[MACE-MPA-0 (machine-learned potential)] GeSi3 (Cm), -1% uniaxial strain along [001]: V/N = 22.4 Å³/atom
[PBE] FeIr3 (Pm-3m) (remark: not the ground state): mass density = 18.75 g/cm³, mean NN distance = 2.706 Å, a-axis length = 3.826 Å, mean bond length between the Ir site and its 12 nearest neighbours = 2.706 Å; vs measured: density 19.3 g/cm³ (chengdeite, X-ray density), a = 3.792 Å (chengdeite)
[PET-OMat-S (machine-learned potential)] tetragonal Sr3Zr3In2N2 (P-4m2, tetragonal), -2.4% equibiaxial strain in (001): strain-induced change in total energy = 11.57 meV/atom, mean in-plane normal stress in the tension-positive convention = -3.432 GPa
[LDA] InTe (R3m) (remark: doubtful: it includes the strain energy of another functional's geometry): energy relative to the P-6m2 phase = -0.87 meV/atom
[HSE06] tetragonal ordered AlAs0.5Sb0.5 (P-4m2, tetragonal): calculated energy gap = 1.30 eV
[PBEsol] rhombohedral Li7TiO6 (R3, rhombohedral): V/N = 8.8 Å³/atom
[PBE] monoclinic Ni3Sn2Bi2 (Cm, monoclinic), uniaxial strain ε = -2% along [100]: largest Ni–ligand distance in the first coordination shell = 3.088 Å, mean ε_trans = 0.552 %
[PBEsol] L12 Cu3Au (remark: doubtful): average band velocity magnitude at EF = 8.622 10⁵ m/s
[HSE06] ZrTiCl6 (P-31m): net magnetic moment μ = 0.00 μB/atom
[MACE-MPA-0 (machine-learned potential)] defect chalcopyrite mercury gallium sulfide: V/N = 23.9 Å³/atom; vs measured: volume 22.21 Å³/atom (diffraction)
[rev-vdW-DF2] Ni3Cu3Sn2 (R3m): electronic density of states near the Fermi level (within about 0.2 eV) = 0.448 states/eV per atom
[PBE0] cubic Si3As4 (P-43m, cubic), constrained to the Ge3As4 lattice: calculated energy gap = 1.87 eV
[GW (G0W0@LDA)] WMoSe4 (P-6m2): calculated energy gap = 1.28 eV; vs measured: Mo0.5W0.5Se2 (monolayer, P63/mmc): optical gap 1.65 eV (monolayer, 12 K, photoluminescence)
[LDA (VWN)] trigonal TiPBr (P3m1, trigonal), -0.5% equibiaxial strain in (0001): calculated minimum direct energy gap = 1.123 eV
[PBEsol] monoclinic V2Se5 (P2/m, monoclinic), under an applied pressure of 3 GPa: mass density = 5.045 g/cm³, mean NN distance = 2.354 Å, min. NN distance for V = 2.270 Å
[revPBE+D3(BJ)] gallium(III) nitride: G_Hill = 103.8 GPa, Young's modulus E in the Hill approximation = 261.6 GPa, c11 = 330.6 GPa, c12 = 122.4 GPa, c13 = 88.29 GPa; vs measured: shear modulus 123 GPa (isotropic average of measured elastic constants), Young's modulus 287 GPa (wurtzite), C11 390 GPa (wurtzite), C12 145 GPa (single crystal, 300 K), C13 92 GPa (wurtzite, single crystal, 303 K, resonant ultrasound spectroscopy with laser-Doppler interferometry)
[SevenNet-0 (machine-learned potential)] monoclinic YScAl2N4 (P2/m, monoclinic), -1.5% equibiaxial strain in (001) (remark: without LO-TO splitting): top zone-centre optical mode = 740 cm⁻¹
[PBEsol] Cs2SnGeI6 (P4/m), -2% uniaxial strain along [100]: lattice constant c = 6.120 Å, mass density = 4.754 g/cm³, mean NN distance = 3.157 Å, shortest Ge nearest-neighbour distance = 2.918 Å, largest Ge–ligand distance in the first coordination shell = 3.060 Å, mean ε_trans = 0.655 %
[PET-OMat-S (machine-learned potential)] CuInSe2 (P-4m2), +1% biaxial strain in the (001) plane: V/N = 25.5 Å³/atom; vs measured: unstrained CuInSe2 (I-42d): volume 24.30 Å³/atom (293 K, diffraction)
[PET-OMat-S (machine-learned potential)] cubic Ba2SrIrO6 (Fm-3m, cubic), uniaxial strain ε = -1% along [001] (remark: not the ground state): strain-induced change in total energy = 1.045 meV/atom, tension-positive uniaxial stress = -2.095 GPa
[r2SCAN] rhombohedral ScCuO2, under an applied pressure of 4.5 GPa: calculated minimum direct energy gap = 2.493 eV; vs measured: ScCuO2 (3-layer polytype, R-3m) at ambient pressure: optical gap 3.88 eV (powder, UV-vis absorption spectra)
[PBEsol] orthorhombic ScVGaAs (Pmn21, orthorhombic), under an applied pressure of 8 GPa: V/N = 15.2 Å³/atom
[PBE] hexagonal LaZn3Si2 (P6/mmm, hexagonal), starting from the P6/mmm structure: V/N = 18.5 Å³/atom
[rev-vdW-DF2] orthorhombic Ge3C2 (Imm2, orthorhombic), under an applied pressure of 8 GPa: largest C–ligand distance in the first coordination shell = 1.926 Å, ΔV/V0 = -6.590 %
[PBE] CuPt-ordered In0.5Ga0.5Sb (R3m, rhombohedral): a-axis length = 4.546 Å, lattice constant c = 22.31 Å, mass density = 5.341 g/cm³, mean NN distance = 2.741 Å, shortest Sb nearest-neighbour distance = 2.692 Å, largest Sb–ligand distance in the first coordination shell = 2.867 Å
[r2SCAN+rVV10] monoclinic HfPdS4 (P2/m, monoclinic): calculated energy gap = 0.36 eV
[PBEsol] hexagonal Nb2VN3 (P-6m2, hexagonal): electronic density of states near the Fermi level (within about 0.4 eV) = 0.204 states/eV per atom
[PBE] MgCd4S3Se2 (Cm): mass density = 5.637 g/cm³, mean NN distance = 2.697 Å, a-axis length = 13.05 Å, b-axis length = 3.927 Å, lattice constant c = 9.635 Å, interaxial angle β in the conventional cell = 119.7 degrees
[PBE] orthorhombic VNbO4 (Pbcn, orthorhombic): electronic density of states near the Fermi level (within about 0.4 eV) = 0.350 states/eV per atom, near-EF spin polarization = 84.28 %, max. atomic spin moment ms = 1.634 μB, energy relative to the Pc phase = -8.17 meV/atom
[GFN1-xTB (tight binding)] dhcp copper, +1.5% [11-20] uniaxial strain, lateral dimensions fixed (remark: without LO-TO splitting): top zone-centre optical mode = 145 cm⁻¹
[PBEsol] Mn4AuZn3 (P4/mmm), +0.5% uniaxial strain along [100]: electronic density of states near the Fermi level (within about 0.2 eV) = 0.609 states/eV per atom, near-EF spin polarization = -33.57 %, max. atomic spin moment ms = 3.782 μB
[PBE] rhombohedral LaYAl2O6 (R32, rhombohedral), -0.5% equibiaxial strain in (0001): a-axis length = 5.336 Å, lattice constant c = 13.03 Å, mass density = 5.857 g/cm³, mean NN distance = 1.997 Å, shortest Y nearest-neighbour distance = 2.285 Å, largest Y–ligand distance in the first coordination shell = 2.285 Å